DFT results

DFT (r2SCAN) gives triclinic Ca$_3$Al$_3$N$_5$ in P$\bar{1}$ (remark: without LO-TO splitting) an ω$_{max}$(Γ) of 843 cm^-1.
r2SCAN with independent particles and r2SCAN0's gap, where absorption reaches 1 per μm predicts that orthorhombic Zn$_2$AuF$_5$ in Cmcm (gap: own, wavelength: 589, thickness: 500) (remark: 1.14 eV above the gap) has a threshold energy hν for an absorption coefficient of 1 per micron of 4.05 eV.
DFT (r2SCAN) gives a tetragonal YNi$_4$Ge$_2$(2 1 0) slab in P4$_2$/mnm (spin-restricted) a workfunction of 3.9 eV.
DFT (r2SCAN) predicts that ZnAl2Te4 in I-4 has a r2SCAN phonon thermal conductivity in the a direction at 300 K from Boltzmann transport theory of 6.00 W/m-K, a κ$_L$ along b at 300 K (r2SCAN, phonon BTE) of 6.00 W/m-K, a c-axis κ$_{lat}$ at 300 K from first-principles Boltzmann transport (r²SCAN) of 6.56 W/m-K, a Λ$_{50}$ at 300 K (phonon BTE, r2SCAN) of 99.7 nm, an average lattice thermal conductivity κ$_L$ at 300 K without isotope scattering (Boltzmann transport equation, r2SCAN) of 6.39 W/m-K and a τ$_{4ph}$⁻¹/τ$_{tot}$⁻¹ for heat-carrying modes (r2SCAN-BTE, T = 300 K) of 8.1 %.
r2SCAN, with independent particles predicts that rock-salt indium monotelluride has a k$_{film}$(193 nm) of 1.53 and a film refractive index at 193 nm of 1.29.
r2SCANh predicts that tetragonal perovskite strontium stannate has a net magnetic moment μ of 0.0 μ_B/atom.
hybrid DFT (HSE06) predicts that tetragonal Sr$_2$CuGaO$_3$S in P4/nmm has a computed lowest direct bandgap of 2.06 eV and a computed electronic band gap E$_g$ with SOC included of 2.06 eV. When Sr2CuGaO3S (P4/nmm) is measured, the band gap is 2.43 eV (powder, diffuse reflectance).
DFT (r2SCAN) gives monoclinic GaAl$_2$Te$_3$ in C2/m a net magnetic moment μ of 0.0 μ_B/atom.
a fit to the RPA's screening (on r2SCAN's bands) predicts that triclinic Bi$_4$O$_7$ in P$\bar{1}$ has a range-separation parameter μ of 1.31 Å⁻¹.
HSE06+D3 gives CsSbS2 in P21/c a volume per atom of 31 A^3/atom. Measurements on CsSbS2 (P21/c) find a volume of 32.64 Å³/atom (diffraction).
DFT (r2SCAN) gives rhombohedral Sc$_4$SeS$_2$ in R$\bar{3}$m a computed bandgap of 0.0 eV.
r2SCAN, for the best-conducting or the mean polarisation gives La2SbO in P4/nmm (remark: above a zero of ε1 at 1.24 eV that is too damped to count) a first plasmon energy E$_p$ (best-conducting or mean polarisation) of 11.53 eV.
r2SCAN+rVV10 predicts that monoclinic PSe$_2$ in P2$_1$ has a density of 4.15 g/cm³, an energy above the convex hull of competing phases of 33 meV per atom and a cohesive energy (E$_{coh}$) of 3.01 eV per atom.
r2SCAN+rVV10 gives a monoclinic Rh$_2$In$_5$(2 0 $\bar{3}$) slab in C2/m a workfunction of 4.2 eV.
r2SCAN+rVV10 predicts that a tetragonal Sc$_5$GaTe$_4$(0 0 1) slab in I4/m has a surface energy σ of 0.6 J/m².
hybrid DFT (HSE06) gives tetragonal copper chromite in I4$_1$/amd a volume per atom of 10 A^3/atom. Experimentally, it has a volume of 10.13 Å³/atom (295 K, diffraction).
DFT (r2SCAN) gives rhombohedral Zr$_6$RuO in R$\bar{3}$ a formation energy of -0.7 eV per atom.
DFT (r2SCAN) gives orthorhombic Mo$_2$OsB$_2$ in Pnnm a computed bandgap of 0.0 eV.
an optimally tuned hybrid (PBE-based, with a spin-orbit correction) gives monoclinic AgSbS$_{16}$F$_6$ in C2/c an offset of the lowest direct gap above the band gap, calculated with the optimally tuned hybrid of 0.04 eV.
r2SCAN+rVV10 gives tetragonal potassium tetracyanothallate(III) in I4$_1$/a a density of 2.94 g/cm³, an energy above the convex hull of competing phases of 516 meV per atom and a cohesive energy (E$_{coh}$) of 4.99 eV per atom.
DFT (r2SCAN) gives SrO2 in P21/m (no spin) a density of 4.60 g/cm³ and a cohesive energy (E$_{coh}$) of 4.58 eV per atom. When SrO2 (tetragonal, I4/mmm) is measured, the density is 4.71 g/cm³ (X-ray density).
r2SCAN+rVV10 predicts that AgCuHgGeS4 in I-4 has a formation energy of -0.3 eV per atom.
DFT (r2SCAN) predicts that monoclinic SbCl$_2$F in P2$_1$/c has a volume per atom of 26 A^3/atom.
DFT (r2SCAN) predicts that monoclinic HfZr$_5$N$_5$ in C2/m has an electrical resistivity at 300 K of 39 micro-ohm cm.
DFT (r2SCAN) predicts that orthorhombic Ag$_2$FeGeSe$_4$ in Pmn2$_1$ has a rigidity modulus of 16 GPa and a Young's modulus (Y) of 43 GPa.
DFT (r2SCAN) predicts that orthorhombic SrAg$_2$ in Imma has an electrical resistivity of a square nanowire 8 nm wide at 300 K (r2SCAN, with any SOC correction) of 22.6 micro-ohm cm, a τ$_{Drude}$ (300 K, r2SCAN, SOC-corrected where applicable) of 23.2 fs, a phonon-limited electrical resistivity at 77 K from the Ziman formula of 2.18 micro-ohm cm, a plasma frequency (r2SCAN, with any SOC correction) of 4.56 eV, a d ln ρ$_e$-ph/dT at T = 300 K (r2SCAN, SOC-corrected where applicable) of 0.342 % per K and a resistivity anisotropy ρ$_{max}$/ρ$_{min}$ (r2SCAN, with any spin-orbit correction) of 1.65.
hybrid DFT (HSE06) predicts that tetragonal LiSiBO$_4$ in I$\bar{4}$ has a computed lowest direct bandgap of 9.18 eV.
DFT (r2SCAN) predicts that triclinic Tl$_2$GeS$_3$ in P$\bar{1}$ has a density of 5.75 g/cm³, an energy above the convex hull of competing phases of -5 meV per atom and a cohesive energy (E$_{coh}$) of 3.33 eV per atom. Measurements on it find a density of 5.95 g/cm³ (triclinic, calculated from measured cell, X-ray).
DFT (r2SCAN) predicts that Pd2SbTe in P-6m2 has a rigidity modulus of 29 GPa and a Young's modulus (Y) of 79 GPa.
DFT (r2SCAN) predicts that monoclinic ordered PtIn$_{0.5}$Ga$_{0.5}$ in P2$_1$/m has a spectral bandwidth of optical hyperbolicity of 0.00 eV, a chroma of 2, a L* of 77, a CIELAB a* of 2, a b* component in CIE L*a*b* color space of 2 and a lowest principal plasma energy of 4.94 eV.
PBEsol, with HSE06's band energies gives MgCdGe2P4 in I-4 an acoustic-phonon contribution to the hole resistivity, to the nearest 5% of 10 %, a hole momentum relaxation time of 81 fs, a μ$_p$ ∥ c (uniaxial crystal) of 400 cm²/(V s), a hole mobility μ$_h$ along the most favorable axis, calculated with full matrix elements of 400 cm²/(V s), an absolute value of the Seebeck coefficient S at p = 10¹⁸ cm⁻³ (p-type, same model) of 360 μV/K and a HSE06 valence-band density-of-states mass of 0.46 m_e.
HSE06 with spin-orbit coupling where it matters, over all directions predicts that monoclinic Ca$_3$Ge$_2$As$_4$ in P2$_1$/c has an effective mass of electrons of 0.56 m_e.